First-principles data

Within DFT-HSE06, GaAl2As2Sb (Imm2) (+1.2% biaxial strain parallel to (010)) is found to have a theoretical minimum direct band gap of 1.792 eV. Within DFT-HSE06, wolframite-type MgMoO4 is found to have a theoretical minimum direct band gap of 3.950 eV. In experiments on MgMoO4 (C2/m), the band gap is 4.97 eV (single crystal, optical absorption edge). BaSrSi (F-43m) was studied in DFT-PBEsol (remark: doubtful: the gap is so narrow that the bands may be crossed or inverted), where its theoretical minimum direct band gap equals 0.075 eV. Within DFT-r2SCAN, SiSe2 (Ibam) is found to have a theoretical minimum direct band gap of 1.973 eV. Ba2CaS3 (P-3m1) was studied in mBJ, where its theoretical minimum direct band gap equals 3.507 eV. Within DFT-HSE06, Zn3In2O6 (R3m) (-1.5% biaxial strain parallel to (0001)) is found to have a theoretical minimum direct band gap of 2.296 eV, an E_strained − E_unstrained of 5.845 meV/atom and a mean biaxial stress (tension positive) of -5.033 GPa. In experiments on unstrained Zn3In2O6 (lamellar, wurtzite-type ZnO slabs interspersed with InO3 lamella, R-3m), the band gap is 2.6 eV. 15R-SiC (R3m) (+0.8% biaxial strain parallel to (11-20)) was studied in DD-PBE0, where its theoretical minimum direct band gap equals 4.252 eV. In experiments on unstrained SiC (cubic, F-43m), the smallest direct gap is 6.0 eV (300 K). Within DFT-HSE06, alpha-PbBiVO5 is found to have a theoretical minimum direct band gap of 4.066 eV. Ba2ZnTe2F2 (P-4m2) (+2.25% [001]/[100] shear strain) was studied in HISS, where its theoretical minimum direct band gap equals 2.701 eV. LuAlTa2O8 (Imm2) (at the lattice parameters of ScAlTa2O8) was studied in CAM-B3LYP, where its theoretical minimum direct band gap equals 7.659 eV. Within DFT-r2SCAN, ScAsO4 (I41/a) is found to have a theoretical minimum direct band gap of 4.463 eV. Within DFT (LDA), N (Cmcm) (uniaxially strained by +3% along [010], zero transverse strain) is found to have a theoretical minimum direct band gap of 7.138 eV. In experiments on N2 (Pa-3), the optical gap is 8.5 eV (film, 6 K, VUV absorption).